- NaBiHf2O6 in Imm2, neutral Na interstitial, 30-atom cell: DFT (PBEsol) theoretical widest gap near the Fermi level 2.173 eV, theoretical gap between filled and empty levels 0.000 eV
- Ag2GeS3 in Cmc21: DD-r2SCANH+SOC theoretical widest gap near the Fermi level 1.814 eV, theoretical gap between filled and empty levels 1.814 eV; vs measured: band gap 2.04 eV (powder, UV-vis diffuse reflectance)
- InGa$_{3}$P$_{2}$As$_{2}$ in Amm2: DFT (PBEsol) theoretical widest gap near the Fermi level 0.490 eV, theoretical gap between filled and empty levels 0.490 eV
- monazite-type lanthanum vanadate, substitutional Sc impurity at the La site, 1 of 4 replaced: hybrid DFT (HSE06) theoretical widest gap near the Fermi level 4.735 eV, theoretical gap between filled and empty levels 4.735 eV; vs measured: undoped LaVO4 (monoclinic monazite, P21/c): band gap 3.5 eV (powder)
- HfSnSe4 in P-3m1: rev-vdW-DF2 theoretical widest gap near the Fermi level 0.333 eV, theoretical gap between filled and empty levels 0.333 eV
- Hg$_{3}$Zn$_{3}$S$_{4}$Se$_{2}$ in Pmm2, substitutional Cu impurity at the Zn site (site 3 of 3), 1 of 6 replaced: DFT (r2SCAN) theoretical widest gap near the Fermi level 0.415 eV, theoretical gap between filled and empty levels 0.000 eV
- Ca$_{2}$BiSbO$_{6}$ in R-3, substitutional As impurity at the Sb site, 1 of 4 replaced: hybrid DFT (HSE06) theoretical widest gap near the Fermi level 3.282 eV, theoretical gap between filled and empty levels 3.282 eV
- TlHClBr in Cm, I substituting for Cl, 1 in 8: hybrid DFT (HSE06) theoretical widest gap near the Fermi level 4.087 eV, theoretical gap between filled and empty levels 4.087 eV